Simulation summary

r²SCAN gives AlAsO4 (P2/c, No. 13) a calculated density of 5.22 g cm⁻³, an energy above the convex hull of competing phases of 34 meV/atom and an atomisation energy per atom of 5.11 eV/atom. Experiment gives AlAsO4 (P3121) a density of 3.25 g/cm³.

r²SCAN+rVV10 gives BaCoGeO (P4/nmm, No. 129) an elastic shear modulus of 51 GPa and a Young modulus of 131 GPa.

RPA, on RPBE's structures gives a (111) slab of AlTaZn2 (P4/mmm, No. 123) (sites: 2) a CO adsorption energy E_ads calculated within the random-phase approximation (RPA) of -1.89 eV.

r²SCAN predicts that BaS8Ta12 (C2, No. 5) has a ΔEf of -1.0 eV/atom.

r²SCAN gives Ca3YO4 (P4/mmm) an elastic shear modulus of 87 GPa and a Young modulus of 213 GPa.

r²SCAN predicts that Mg7Sc2Sn (P4/mmm, No. 123) has a ΔEf of -0.1 eV/atom.

r²SCAN gives CuNi3 (I4/mmm, No. 139) a compression modulus of 205 GPa.

r²SCAN+rVV10 predicts that Ag2HfI2Cl4 (P-1) has an elastic shear modulus of 9 GPa and a Young modulus of 22 GPa.

r²SCAN gives 2H-S2W a compression modulus of 44 GPa. In the lab, it shows a bulk modulus of 61 GPa.

r²SCAN+U predicts that BaPbSnF6 (P4/nmm) has a compression modulus of 34 GPa.

PBEsol gives Ga2Hg2Pt2Rh (I4/mmm, No. 139) a volume of 16 Å³/atom.

r²SCAN+rVV10 gives Al2Cr2Te5 (P6_3/mmc, No. 194) a volume of 29 Å³/atom.

r²SCAN predicts that Cu12Sb4Se13 (I-43m, No. 217) has a volume of 22 Å³/atom.

PBEsol gives Ba4Zn2O (P4/nmm) a volume of 31 Å³/atom.

r²SCAN gives CsO2Sc (P6_3/mmc, No. 194) a calculated density of 5.40 g cm⁻³, an energy above the convex hull of competing phases of 118 meV/atom and an atomisation energy per atom of 5.40 eV/atom.

r²SCAN+rVV10 gives Al2CsLiZn12 (Amm2, No. 38) a calculated density of 5.70 g cm⁻³, an atomisation energy per atom of 1.91 eV/atom and a density of states at the Fermi level of 0.242 per eV per atom.

r²SCAN+rVV10 gives B3INa4O12Si3 (P-43n, No. 218) a calculated density of 2.95 g cm⁻³, an energy above the convex hull of competing phases of 29 meV/atom and an atomisation energy per atom of 5.82 eV/atom.

r²SCAN gives Li28N32Zr17 (Cm, No. 8) a magnetization M of 0.0 μ_B/atom.

r²SCAN predicts that a (10-13) slab of rocksaline MgMoN2 has a γ_surf of 2.9 J m-2.

r²SCAN gives Al5Ca6Hf17Sr2Te12Y4 (I4/mmm, No. 139) a surface energy γ of the lowest-energy face in its most stable termination of 0.28 J m-2 and a Φ (lowest-energy face, lowest-energy termination) of 2.69 eV.

HSE06 gives AsKSn (P6_3mc, No. 186) a computed direct band gap of 0.85 eV and a computed fundamental gap including spin–orbit effects of 0.79 eV. As measured, it has an optical gap of 0.65 eV (from a Tauc plot for an indirect gap, at an unstated temperature, by diffuse reflectance).

r²SCAN+rVV10, without spin-orbit coupling, over all directions predicts that AcNaS2 (R-3m, No. 166) has a conduction-band effective mass of 0.58 m0.

r²SCAN+rVV10, averaged at 300 K predicts that InGa2AlO6 (Pna21) has a direction-averaged hole mass of 15.32 m0.

the study of a defect (r²SCAN, against HSE06's band edges) gives antisite zinc on the aluminum sublattice in Al2As2BeTe2Zn (P-42_1m, No. 113) a formation energy of the defect with the Fermi level at mid-gap, under growth conditions that favour it of -0.19 eV.

r²SCAN predicts that Al3O4F (Cmcm) has a magnetization M of 0.0 μ_B/atom.

r²SCAN gives CsHf2N3 (P6_3/mmc, No. 194) a calculated density of 9.65 g cm⁻³, an energy above the convex hull of competing phases of 3 meV/atom and an atomisation energy per atom of 6.10 eV/atom.

PBEsol predicts that NaSiTe2 (P-42_1c, No. 114) has a magnetization M of 0.0 μ_B/atom.

r²SCAN+rVV10 gives As2S2Zn3 (I4_1/amd, No. 141) a volume of 21 Å³/atom.

r²SCAN predicts that Ac9Br36Ca18NP8 (P3m1, No. 156) has a volume of 34 Å³/atom.

r²SCAN predicts that BaAc4NiS4 (Cmcm) has a magnetization M of 0.0 μ_B/atom.

r²SCAN gives Ge2Mg2Sr (I4/mmm, No. 139) a magnetization M of 0.0 μ_B/atom.

r²SCAN gives Ti2MnFe (Fm-3m) a max. atomic moment of 2.65 μ_B, a volume magnetization μ0M of 0.40 T and a spin polarization ratio at the Fermi energy (absolute value) of 46 %.